Calculated properties

[PBEsol] Au2InSn in P4/mmm: average volume per atom = 20.7 Å³ per atom
[LDA] Au3Cu3Ga2 intermetallic in Pmmm: average volume per atom = 14.2 Å³ per atom
[HSE06] hexagonal perovskite NiBaO3, -2% biaxial strain in the (0001) plane: electron effective mass = 1.24 mₑ
[PBEsol] La2ScO2 (lanthanum scandium oxide) in I4/mmm: electronic DOS in a window of about ±0.2 eV centered on the Fermi energy = 1.774 states/eV per atom
[PBEsol+SOC] CrNi3S4 (chromium nickel sulfide) in P-43m: calculated energy gap = 0.00 eV
[rVV10] C6H4ClNO in P21, -1% biaxial strain in the (100) plane: calculated lowest direct band-gap energy E_dir = 0.548 eV
[PBEsol] Eu2AuZn2Sb3 in P63/mmc, at 0.5 GPa: electronic DOS in a window of about ±0.4 eV centered on the Fermi energy = 1.825 states/eV per atom, degree of spin polarisation around E_F = 92.06 %, largest local spin magnetic moment μ_spin = 6.567 μB
[HSE12s] MoVTaZrS8 in Pmm2: calculated energy gap = 0.00 eV
[r2SCAN] TaTi5SiC3 in P3m1: reflectance R at λ = 589 nm = 51.43 %, RI at 589 nm = 3.146, optical constant k at λ = 589 nm = 2.953, RI at 193 nm = 1.690, optical constant k at λ = 193 nm = 2.245
[SevenNet-0 (machine-learned potential)] YbPd2Pt in P4/mmm, -1.6% biaxial strain in the (001) plane: average volume per atom = 16.8 Å³ per atom
[r2SCAN] ordered Mg0.8Hg0.2O in C2/m: hole conductivity effective mass (directional harmonic mean) = 2.329 mₑ
[vdW-DF] HfCoNiSi3 in R3m: electronic DOS in a window of about ±0.2 eV centered on the Fermi energy = 0.346 states/eV per atom
[r2SCAN+D3(BJ)] C12H11Cl3CoN6 in P-1: b = 9.681 angstrom, lattice parameter c = 12.36 angstrom, mass density = 1.746 g cm⁻³, ⟨d_NN⟩ = 1.250 angstrom, min. Cl–1NN distance = 2.025 angstrom, d_max from Cl to its first coordination shell = 2.542 angstrom; vs measured: a = 6.717, b = 9.674, c = 12.513 Å (single crystal, 100 K, single-crystal X-ray diffraction, on the paper's own axes)
[HSE06] Cu2In3Bi intermetallic in Fmm2: bulk modulus B_0 = 61 GPa
[PBEsol+D3(BJ)+SOC] AuInSn intermetallic in P4mm, at 4 GPa: calculated energy gap = 0.00 eV
[AM05] Na2BaPb2Te4 (sodium barium lead telluride) in C2/m: electron effective mass = 0.16 mₑ